Formula & Symmetry & System & observed & Theory & Remark & Result \\
\hline
Be & P63/mmc & - & volume = 8.11 Å³/atom (diffraction) & PBE & - & average volume per atom 7.8 Å3/atom \\
KLaCr2O6 & P4/mmm & - & - & PBEsol & - & density of states within about 0.2 eV of the Fermi energy 0.516 states/eV per atom; degree of spin polarisation around EF 99.38 %; maximum atom-resolved spin moment 1.908 Bohr magnetons \\
VTiGe2 & Amm2 & on the lattice of HfTiGe2 & - & r2SCAN & - & density of states within about 0.2 eV of the Fermi energy 0.731 states/eV per atom; ⟨vF⟩ 3.064 10⁵ m/s \\
Ag2InSn & P3m1 & - & - & LDA & doubtful: it includes the strain energy of another functional's geometry & E_form 0.09 eV atom⁻¹ \\